Crystal & Space group & Case & Theory & Remark & Result & observed \\
\hline
monoclinic Fe$_3$Pt$_2$Pd$_3$Ni$_4$ & P2/m & - & PBEsol & - & average volume per atom 12.7 Å3/atom & - \\
WMoTe4 & - & sheet & optB88-vdW & - & EA 3.77 eV & - \\
orthorhombic PbHgSSe & Pmm2 & - & LDA & doubtful: it includes the strain energy of another functional's geometry & ΔE$_f$ -0.38 eV atom⁻¹ & - \\
tetragonal ordered Na$_2$S$_{0.5}$Se$_{0.5}$ & P4/mmm & biaxial ε$_∥$ = +1%, (001) plane & AM05 & doubtful & m$_h$* (harmonic average over directions) 0.870 m₀ & - \\
Pb4Sn3Te7 & C2/m & - & MS2 & doubtful: it includes the strain energy of another functional's geometry & ΔE$_f$ -0.31 eV atom⁻¹ & - \\
cotunnite-type titanium(IV) oxide & Pnma & - & PBEsol & - & minimum optical phonon frequency ω$_{min}$ at the Γ point (imaginary modes negative) 128.5 cm-1; mean clamped-ion dielectric constant 9.545; n$_{avg}$ (long-wavelength limit, mean over directions) 3.090 & TiO2 (phase not stated): refractive index = 2.71 (average index); TiO2 (rutile, P42/mnm): electronic permittivity = 7.37 (weighted mean over directions) \\
hexagonal KSrCO$_3$F & P$\bar{6}$m2 & biaxial ε$_∥$ = -1%, (0001) plane & HSE06@PBE & - & theoretical band gap 5.89 eV & unstrained KSrCO3F (P-6m2): optical gap = 6.36 eV (single crystal, UV transmission cut-off wavelength) \\
CoPd & P3m1 & -1% biaxial strain in the (11-20) plane & MEAM (force field) & - & E$_{strained}$ − E$_{unstrained}$ 2.745 meV/atom; mean biaxial stress (tension positive) -3.359 GPa & - \\
orthorhombic ordered Sc$_{0.75}$In$_{0.25}$N & Cmmm & - & MACE-MPA-0+D3(BJ) (machine-learned potential) & - & ΔE$_f$ -1.56 eV atom⁻¹ & - \\
Sb2Te3 & - & sheet, +1.5% biaxial strain in its plane & PBE & - & minimum optical phonon frequency ω$_{min}$ at the Γ point (imaginary modes negative) 44.51 cm-1 & - \\
rhombohedral silver sulfobromide (Ag$_3$SBr) & R3 & keeping the Ag$_3$SI lattice & r2SCAN & - & electron effective mass m* 0.21 m₀ & - \\
orthorhombic ordered Hg$_{0.25}$Zn$_{0.75}$Se$_{0.5}$Te$_{0.5}$ & Pmm2 & - & WC & doubtful: the gap is so narrow that the bands may be inverted & electron effective mass m* 0.04 m₀ & - \\